Simulation summary

At the HSE06 level, ordered Sn0.5Si0.125Ge0.375 (Cm) (remark: doubtful: the step to a band edge, which was taken from another method's bands, may not hold here) shows a calculated band gap of 0.00 eV.
At the HSE06@PBE level, a 2D sheet of BiSb3Se2Te2S2 shows a calculated band gap of 1.06 eV.
At the vdW-DF-cx level, the (100) surface of LaAuAl3 (I4mm) (6.5 Å film) shows a calculated band gap of 0.00 eV. In experiments on bulk LaAuAl3 (I4mm), the band gap is 0 eV (a metal, no gap).
At the LDA level, diamond cubic Si shows a calculated band gap of 0.48 eV. Experimentally, it has a band gap of 1.12 eV (diamond structure).
According to HSE06@PBE, Zr2GeSiO8 (I-4) has a calculated band gap of 6.03 eV.
At the HSE06@PBE level, Tl9Sb2AsS9 (P3m1) shows a calculated band gap of 2.09 eV.
At the HSE06 level, K2Se3 (Cmc2_1) shows a calculated band gap of 1.45 eV.
According to PBEsol, NiRuMo(001) surface (C2/m) (t_film = 6.0 Å) has a calculated band gap of 0.00 eV.